DFT results

ordered Rb0.5Cs0.5PbAs in No. 12 by r2SCAN -> electronic DOS in a window of about ±0.2 eV centered on the Fermi energy 0.042 states/eV per atom
cubic tin dioxide in No. 205 by HSE06 (remark: without LO-TO splitting) -> highest Γ-point phonon frequency 670 cm-1; vs experiment: SnO2 (rutile (cassiterite), P42/mnm): highest zone-centre phonon 773 cm⁻¹ (Raman)
Zn3HgS3Te in Pmm2, on the lattice of Cd3HgS3Te by r2SCAN -> mean distance to the closest neighbouring atom 2.576 Å, Zn-site bond length averaged over the 4 nearest neighbours 2.562 Å
magnesium zinc cadmium sulfide Mg4ZnCdS6 in No. 12, at 5 GPa by r2SCAN -> lowest Γ-point phonon frequency excluding acoustic modes (imaginary reported as negative) 80.52 cm-1, average high-frequency dielectric constant 5.759, isotropically averaged refractive index n(λ → ∞) 2.400
AgBC4N4 (silver tetracyanoborate) in No. 215 by ωB97X -> calculated VBM–CBM gap 11.20 eV
Mg2CdS2Se in No. 36 by r2SCAN -> V/N 24.6 Å^3/atom
MgAgP in P4/nmm by TM -> V/N 17.2 Å^3/atom
PtB (platinum monoboride) in No. 63, cell parameters taken from NiB by r2SCAN -> mean distance to the closest neighbouring atom 1.918 Å, Pt-site bond length averaged over the 7 nearest neighbours 2.154 Å
potassium platinum telluride K2Pt3Te4 in No. 69 by r2SCAN+rVV10+SOC (remark: doubtful: it relaxed to a cell whose proportions differ from the given one's by over 8%) -> V/N 29.2 Å^3/atom
intermetallic LaIr2In2 in No. 139 by r2SCAN+SOC -> electronic DOS in a window of about ±0.2 eV centered on the Fermi energy 0.516 states/eV per atom
Fr4Au4Se3S in Imm2 by r2SCAN -> average high-frequency dielectric constant 4.280, isotropically averaged refractive index n(λ → ∞) 2.069
SnSTe in No. 186 by rVV10 -> E_f -0.22 eV atom⁻¹
calcium iridium rhodium nitride Ca2IrRhN2 in No. 47 by PBEsol (remark: without LO-TO splitting) -> highest Γ-point phonon frequency 899 cm-1
ordered In0.8Ga0.2As in No. 44, -2% uniaxial strain parallel to [100] by r2SCAN -> lowest Γ-point phonon frequency excluding acoustic modes (imaginary reported as negative) 46.54 cm-1
scandium copper silicide ScCuSi in No. 194, biaxial ε∥ = +0.8%, (0001) plane by r2SCAN-L -> V/N 16.0 Å^3/atom
RuB in Immm by PET-OMAD-S (machine-learned potential) (remark: without LO-TO splitting) -> highest Γ-point phonon frequency 802 cm-1